Simulation summary

Within HSE06 on r²SCAN geometries, F-43m GaP containing 7.7×10²⁰ cm⁻³ of Cd_Ga defects (3.12% of Ga sites) (periodically doped with neutral impurities, r2SCAN cell parameters from before doping, excluding SOC) (remark: not checked against measurements) is found to have a dopant-induced VB edge shift (host-core reference) of 0.146 eV, a band-unfolding weight of the VBM state of 92 %, a Cd contribution to the valence band maximum of 3.2 %, a change in CBM energy due to doping, with the host atom cores as reference of 0.061 eV, a CBM spectral weight of 98 % and a projection of the CBM state onto Cd of 0.9 %.

Within LAK on r²SCAN geometries, a Ga atom (bonded to 5 O; to 4 O without the defect; 3.91 Å from the defect) at interstitial H (charge -1; as a hydroxyl; nearest metals Ga at 2.4 Å, Zn at 2.5 Å, Ga at 2.7 Å, Zn at 2.8 Å and Ga at 2.9 Å) in amorphous Ga-Zn oxide (Ga:Zn = 2:1) (remark: such values missed their lab check; a learned potential made the glass; metals trap two of the electrons; includes a lasting rearrangement of the glass) is found to have a C_Q (e²qQ/h) of ⁷¹Ga of 12.2 MHz.

Within GGA-PBEsol, S on O's site next to a vacancy of O in rutile SnO2 (P42/mnm) (in the lowest form on its migration path) (remark: a rival form or path lies close; not checked against measurements) is found to have a lowest principal value of the elastic dipole tensor for q = +2, EF = E_VBM (positive = expansive) of 9.6 eV, a middle of the three eigenvalues of the elastic dipole P, charge state q = +2, Fermi level pinned at the VBM, P > 0 for expansion of 13.1 eV and a highest principal component of the elastic dipole tensor, P_max (charge state +2, Fermi level at the valence band maximum, positive for expansion of the host) of 20.8 eV.

wurtzite GaN with Sr on 25% of the cation sites and Ti on 25% of the cation sites (stress-free, one quasi-random Ga24Sr12Ti12N48 cell, single domain) was studied in r²SCAN+rVV10 (remark: not checked against measurements), where its C11 equals 209 GPa, its C12 equals 118 GPa, its C13 equals 97 GPa, its C33 equals 198 GPa and its C44 equals 58 GPa.

Within HSE, an O atom (bonded to 1 C at 1.42 Å and 1 Si at 1.62 Å with an angle of 138°; 3.0 Å from the defect's centre; 0.6 Å into the amorphous SiO2 from the interface at the C face (000-1) of 4H-SiC) at interstitial H (charge +1; 0.2 Å into the amorphous SiO2 from the interface at the C face (000-1) of 4H-SiC) in a stack of nitrided SiO2 on the polar faces of 4H-SiC (remark: one small model of the interface) is found to have a net charge on O from ground-state IAO population analysis of -0.67 e.

Within r²SCAN+rVV10, W(CO)6 precursor or reactant on an unpassivated monoclinic HfO2(001) surface (0.95 intact molecules per nm²) (remark: not checked against measurements; the surface is metastable, as it has a lower form; a bond of the surface opens) is found to have an adsorption energy (negative if bound) of -2.34 eV.

Within CCSD(T)//ωB97X-D3(BJ), the gas-phase reaction WOCl4 + CH3C(O)OH → WO(CH3C(O)O)Cl3 + HCl (remark: the same calculation in ωB97M-V missed its lab check on activation energies; its basis overbinds saddles with such heavy atoms, so the barrier is probably too low) is found to have an activation enthalpy at 298 K relative to the separated reactants on the singlet surface of -19.0 kJ/mol.

Within rev-vdW-DF2, the reaction Al(N(CH3)2)2* → Al(N(CH3)2)* + N(CH3)2* on Al-terminated D023-ZrAl3(110) (remark: this method puts whole depositions too far uphill) is found to have a reaction energy with each species adsorbed separately of 0.03 eV.

Within PBE0-D3(BJ) on r²SCAN+rVV10 geometries, the reaction Al-O + NH3 → Al-NH2 + H-O of one molecule with one Al-O bond in amorphous Al3O3N (at one 1.98 Å bond picked as typical, with the attacked Al bonded to 3 O and 2 N, and the leaving O to 3 Al at angles of 88° and 123° to the bond) (remark: not checked against measurements; a learned potential made the glass; other bonds change too; the search is unsure in glasses with a metal) is found to have an energy of the molecular precursor state relative to the gas-phase molecule plus the empty glass of 2.67 eV.

Within r²SCAN+rVV10, a surface Ta atom (bonded to 10 Ta, and to B of the adsorbate; level with the adsorbate-free surface's top heavy atom) beside the adsorbed product of the step BH3 → BH2* + H* on bare Ta(110) (coverage 0.81 per nm²) (remark: the product may have lower forms) is found to have a length of the shortest tantalum–tantalum bond of 2.78 Å, a longest Ta–Ta bond length of 3.33 Å and a tantalum–boron bond distance to the adsorbate of 2.76 Å.

A pair made of a Ge-for-Ga substitution and a Mg-for-Ga substitution in beta-Ga2O3 (charge +1, spin 1/2, on the Ga site with 4 O at a mean 1.84 Å and the Ga site with 6 O at a mean 2.00 Å, about C1 symmetry, nucleus: O with 2 Ga at 1.90 Å and 1 Mg at 2.10 Å, with the most spin) was studied in DD-PBE0 on HSE06 geometries, where its isotropic ¹⁷O HFCC equals -76.7 MHz, its A_dip(¹⁷O) (A∥ = A_iso + 2A_dip) equals -93.3 MHz, its ¹⁷O quadrupolar coupling constant CQ equals -7.35 MHz and its site spin magnetisation (Voronoi-cell integration) equals 0.586 electrons.

near-interface Ge dangling bond (back bonds: 2 Ge, 1 O) in GeO2 on Ge(001) (0.9 Å into the Ge from interface 1, total charge 0, reaction: among the atoms of Ge-H + HCl, a step that breaks Ge-H and O-H and forms Ge-Cl and H-H) was studied in r²SCAN (remark: one path at one site in one model; a more direct path may be much lower; the products have a lower arrangement; only H's modes are counted; not checked against measurements), where its zero-point energy correction to the forward activation energy, with hydrogen equals -0.094 eV, its ZPE correction to Ea,fwd with D in place of H equals -0.067 eV, its ΔZPE‡_rev (H) equals 0.012 eV, its ΔZPE of the reverse barrier with deuterium equals 0.008 eV, its ZPE correction to the reaction energy (H) equals -0.106 eV and its zero-point energy correction to the reaction energy, with deuterium equals -0.075 eV.

Within r²SCAN, strontium interstitial in amorphous Ta2O5 (εF = Eg/2, referenced to the VBM) (remark: not checked against measurements; a learned potential made the glass) is found to have a stable charge state q of 2 e.

A surface Cu atom (bonded to H and O, and to Si of the adsorbate; 0.6 Å below the adsorbate-free surface's top heavy atom) beside reacted SiH4 (split into SiH3 (on Cu and O) and H (on Cu)) on bare Cu2O(111) (coverage 0.81 per nm²) was studied in HSE06 ΔSCF on r²SCAN+rVV10 geometries (remark: its lab check passed, but had no case like this; another termination may be more stable; the surface is metastable, as it has a lower form; includes a rearrangement of the slab; its calibration, in a metal, may not carry over; other products may be lower; less sure for a transition metal in a compound), where its binding energy Eb of the copper 2p3/2 level with respect to the vacuum level of the surface without adsorbates (calibrated to one measured line) equals 938.21 eV.

Within r²SCAN+rVV10, a surface Ge atom (bonded to 3 Si, and to Hf of the adsorbate; 0.2 Å below the adsorbate-free surface's top heavy atom) beside reacted HfCp(NMe2)3 (split into C9H17HfN2 (on Ge) and C2H6N (on Si)) on clean p(2×2)-reconstructed Si0.5Ge0.5(100) surface with asymmetric dimers (adsorbed at an areal density of 0.82/nm²) (remark: one random arrangement of the alloy; other products may be lower) is found to have a Ge-Si bond length (min) of 2.44 Å, a max. Ge-Si bond distance of 2.52 Å and a germanium–hafnium bond distance to the adsorbate of 2.78 Å.

An O atom (neighbours Zn at 2.10 Å (which has 5 O), In at 2.20 Å (5 O), In at 2.27 Å (5 O), In at 2.33 Å (6 O); 2.66 Å from the defect) at an O vacancy (charge +2; the missing O was bonded to 2 In and 2 Zn; nearest metals Zn at 2.5 Å, Zn at 2.5 Å, In at 2.5 Å, In at 3.0 Å and Zn at 3.1 Å) in In-Ga-Zn oxide (amorphous, 2:1:3 metal atomic ratio) (1 eV broadening, energies calibrated against the measured ZnO peak) was studied in LAK with a full core hole on r²SCAN geometries (remark: such values missed their lab check; a learned potential made the glass), where its O K-edge XANES onset energy at σ = 0.25 Mb equals 531.13 eV, its centre of gravity of the oxygen K-edge X-ray absorption spectrum over 528–548 eV equals 537.83 eV, its X-ray absorption peak energy Ep (O K edge, 1st of 3 peaks) equals 532.9 eV, its energy of the 2nd of 3 peaks in the O K-edge XANES equals 538.3 eV and its O K-edge absorption peak energy (3rd of 3 peaks) equals 546.7 eV.

Within PW6B95-D3(BJ)//ωB97X-D3(BJ), the reactant complex of the gas-phase abstraction Mo((CH3)3CN)2(N(CH3)2)2 + CH3 → Mo(CH3C(CH2)(CH3)N)((CH3)3CN)(N(CH3)2)2 + CH4 (doublet state) (remark: not checked against measurements) is found to have an enthalpy minus the summed enthalpies of the isolated reactants, all at 298 K of -10.0 kJ/mol.

the transition state of the gas-phase protolysis NiCp(NO) + HCl → NiCl(NO) + CpH (reaction path with spin multiplicity 1) was studied in ωB97X-D3(BJ) (remark: spin-contaminated), where its absolute frequency of the imaginary mode equals 98 cm^-1, its Σq_Hirshfeld (atoms of reactant 1) equals -0.06 e and its first-reactant net spin population, absolute value equals 0.01.

An O atom (bonded to 1 Ga and 3 Zn; 2.84 Å from the defect) at interstitial H (charge -1; as a hydroxyl; nearest metals Zn at 2.4 Å, Zn at 2.5 Å, Ga at 2.6 Å, Ga at 2.7 Å and Zn at 2.7 Å) in amorphous gallium-zinc oxide (1:1 Ga:Zn) was studied in r²SCAN (remark: not checked against measurements; a learned potential made the glass; metals trap two of the electrons; includes a lasting rearrangement of the glass; without the cell's charged background, about 0.2 eV higher per unit of positive charge; with the core hole its sign may differ), where its initial-state contribution to the O 1s binding energy shift from the average over O atoms in the defect-free film equals -0.34 eV and its initial-state oxygen 1s core-electron binding energy minus that of the same atom without the defect equals 0.03 eV.

Within transition-state theory on RPBE with PBEsol's prefactor, a single Al adatom at a B step (with a triangular microfacet) of Rh(111) (remark: the same calculation in r2SCAN+rVV10 missed its lab check on barriers) is found to have a single-path rate of adatom descent at the step via the hopping mechanism at 25 °C of 6400 s⁻¹, a single-path rate of adatom descent at the step via the hopping mechanism at 100 °C of 380000 s⁻¹, a single-path rate of adatom descent at the step via the hopping mechanism at 250 °C of 3.9e+07 s⁻¹ and a single-path rate of adatom descent at the step via the hopping mechanism at 400 °C of 5.2e+08 s⁻¹.

A Pt-for-Dy substitution in bixbyite Dy2O3 (Wyckoff position 24d, coordinated by 6 O at an average distance of 2.28 Å) was studied in DD-RSH-CAM (remark: a charge may not be stable), where its ZPL position for hole capture by a center of charge 0 equals 3.44 eV, its Franck–Condon shift for hole capture at charge 0 equals 2.06 eV, its average phonon energy for hole capture in charge state 0 equals 41 meV, its Huang–Rhys factor S (lower bound, hole capture, q = 0) equals 50.4, its classical activation barrier to radiationless hole capture at a centre of charge 0 equals 0.23 eV and its emission peak energy for radiative hole capture in charge state 0 equals 1.38 eV.

Within PBEsol ΔSCF on r²SCAN+rVV10 geometries, an F atom (bonded to C, and to Ti of the surface) of intact adsorbed CF3 on clean TiN(100) slab (adsorbed at an areal density of 0.86/nm²) (remark: not checked against measurements) is found to have a ΔBE(F 1s) vs. F bonded to H in HF(g) (adsorbate-free surface work function Φ added) of -5.17 eV.

Within r²SCAN molecular dynamics, the W PKA in WS2 (2H, bonded to 6 S, 150 atoms at 0 K, r2SCAN+rVV10 lattice, kick [-1 0.73 0.27 -0.02], 55° off bond, 0.8 Å impact parameter with the W atom 3.1 Å ahead) (remark: not checked against measurements) is found to have an Ed (any lasting lattice damage) of 49.1 eV.

a superlattice of alternating rutile TiO2 and GeO2 layers in the (101) orientation (layers alternately 2 and 2 cation planes thick, stress-free, space group P21/c, axes in the ideal rutile setting, mechanically clamped single-domain response at 0 K) was studied in DFT-LDA (remark: the same calculation in r2SCAN+rVV10 missed its lab check; undoped rutile TiO2 comes out much too soft), where its ⟨εs⟩ equals 30.1, its static dielectric constant along the stacking direction equals 23.4, its total (electronic + ionic) dielectric constant along a equals 28.8, its static dielectric tensor component εbb equals 37.3 and its zero-frequency relative permittivity for E ∥ c equals 24.2.

TiSi2 (P6222) (C40-type structure) was studied in r²SCAN, where its lattice parameter a equals 4.706 Å and its length of lattice vector c equals 6.559 Å. Measurements on TiSi2 (P6422) find a = 4.71, c = 6.53 Å (film, convergent-beam electron diffraction with pattern matching).

Within r²SCAN on HSE06 geometries, a Ru-for-Si substitution in 4H-SiC (4H polytype, charge +1, spin 1/2, on the hexagonal site of Si, about C1 symmetry, nucleus: Si with 4 C at 1.88 to 1.91 Å, 3.11 Å from the atom with the most spin) (remark: sensitive to the k-mesh; the isotropic part lacks core polarization) is found to have a ²⁹Si a_iso of -26.0 MHz and an A_dip(²⁹Si) (A∥ = A_iso + 2A_dip) of -4.36 MHz.

The recoil ejection of SiF from the surface of Si(111):Cl (1 Cl per top Si) after Cl → F exchange at 0.9 sites/nm² (individual trajectory after a 7.732 eV surface-normal kick toward the vacuum on SiF as a whole, linked to the slab by 3 Si–Si bonds, its Si located 2.07 Å below the uppermost atom, 1.15 nm² cell at 0 K) was studied in r²SCAN molecular dynamics, where its ΔE_pot(t = 9.38 fs) equals 0.91 eV, its ΔE_pot(t = 19.89 fs) equals 2.80 eV, its ΔE_pot(t = 33.26 fs) equals 4.57 eV, its ΔE_pot(t = 49.62 fs) equals 5.22 eV, its ΔE_pot(t = 67.88 fs) equals 5.49 eV and its ΔE_pot(t = 90.71 fs) equals 6.29 eV.

Within r²SCAN+rVV10, an unsupported (111) nanosheet comprising 6 cationic layers of orthorhombic Pca21-Hf0.5Zr0.5O2 (polar axis c, Hf and Zr in alternate planes, with 1 × (OH⁻ added on the positive face and H⁺ added on the negative face), doped with 1 Ti for Hf per 45 Å² cell, dopants in the outermost cation layer at the polarization's negative face) (remark: this method missed its lab check) is found to have an energy of Ti segregation from the film's central layers (negative if exothermic) of -0.303 eV per Ti.

a free-standing (101) film of 8 cation layers cut from polar orthorhombic (Pca21) Hf0.5Zr0.5O2 (polar axis c, Hf and Zr in alternate planes, with 3 HF taken up on each face per 37 Å² cell) was studied in r²SCAN on r²SCAN+rVV10 geometries (remark: not checked against measurements), where its ΔE_bulk of the parent phase relative to the m-phase (P21/c) equals 54.6 meV per cation.

Within harmonic transition-state theory on RPBE//rev-vdW-DF2, the elementary step HCOOH* → HCO* + OH* over Ir(111) in the presence of 2.9 preadsorbed PF3 species per nm² (in-plane cell area 1.03 nm²) is found to have a log10 kf(200 °C) in s⁻¹ of 3.8, a log10 kf(300 °C) in s⁻¹ of 5.2, a log10 kf(400 °C) in s⁻¹ of 6.2 and a log10 of the reverse rate coefficient in s⁻¹ per surface site at 300 °C, for unit coverages of the reacting species of 10.0.

Within ωB97X-D3(BJ), gaseous RuH(cymene)(CH3O) (cymene: p-cymene) is found to have a dipole moment μ of 3.56 D.

Within r²SCAN+rVV10, the reaction O-H* + O-ZrBr3* → (O)2ZrBr2* + HBr (later ligand exchange; following O-H* + ZrBr4 → O-ZrBr3* + HBr; the grafted Zr is bonded to two O and one OH of the surface) on monoclinic ZrO2(-111) ALD starting surface with 4.5 bridging hydroxyls (OH) per nm² (A = 1.33 nm² per surface cell) (remark: may be largely strain) is found to have a bond distance of the new Zr-O bond in the product state of 1.98 Å.